Simulation summary

[r²SCAN] TiCl2Br2 in Cmmm: calculated smallest direct gap = 0.675 eV
[PBEsol] CsGaOSe in Pmm2: lattice constant a = 3.405 Å, lattice constant b = 4.039 Å, lattice constant c = 7.262 Å, density = 4.948 g/cm³, mean distance to the nearest neighbour = 2.287 Å
[MACE-MPA-0+D3(BJ) (machine-learned potential)] elpasolite cesium lanthanum lithium bromide in Fm-3m: formation energy = -2.16 eV/atom
[LDA] CoPtNi2Si4 in Pm: density of states within about 0.2 eV of the Fermi level = 0.266 states/eV per atom
[PBEsol] Ta2Nb2CN3 in I4/mmm, +1.5% biaxial strain in the (001) plane: density of states within about 0.2 eV of the Fermi level = 0.458 states/eV per atom, energy relative to the unstrained cell = 11.57 meV/atom, mean in-plane stress, positive in tension = 11.44 GPa
[PBEsol] GaIn2BAs4 in Cm, at 4 GPa: density of states within about 0.2 eV of the Fermi level = 0.068 states/eV per atom
[SevenNet-0+D3(BJ) (machine-learned potential)] CdHgTe2 in P-4m2 (remark: without LO-TO splitting): highest zone-center phonon = 145 cm-1
[BLYP] MnS (manganous sulfide) in Fm-3m (remark: not the ground state): density of states within about 0.2 eV of the Fermi level = 0.444 states/eV per atom, mean Fermi velocity = 4.018 10⁵ m/s, spin polarisation near the Fermi level = 14.94 %, largest spin moment on one atom = 4.504 μB [experiment: ordered moment 4.54 μB (for Mn, at 4.2 K, by neutron diffraction)]
[r²SCAN] MgZnO2 in Cm: electron effective mass = 0.30 m_e
[r²SCAN] HfMoCN in P-6, at 4 GPa: change in volume = -1.458 %
[rev-vdW-DF2] Mn2PBr in P3m1, on the lattice of Mn2PI: mean Fermi velocity = 1.672 10⁵ m/s, largest spin moment on one atom = 3.592 μB
[PET-OMat-S+D3(BJ) (machine-learned potential)] AsI3 in P63 (remark: without LO-TO splitting): highest zone-center phonon = 195 cm-1 [experiment: AsI3 (R-3): highest zone-centre phonon 216 cm⁻¹ (solid-state vibrational spectra)]
[SevenNet-l3i5 (machine-learned potential)] HfZr3S8 in P1: formation energy = -1.46 eV/atom
[PBE] Ta3Ru2Rh2Co5 in Pmm2, +1.5% biaxial strain in the (001) plane: density of states within about 0.4 eV of the Fermi level = 1.049 states/eV per atom, energy relative to the unstrained cell = 5.916 meV/atom, mean in-plane stress, positive in tension = 4.724 GPa
[PET-OMAD-S (machine-learned potential)] MoW2Se9 in Cmmm (remark: without LO-TO splitting): highest zone-center phonon = 263 cm-1
[r²SCAN] ScInN2 in Pmn21, +0.8% uniaxial strain along [001]: electron effective mass = 0.35 m_e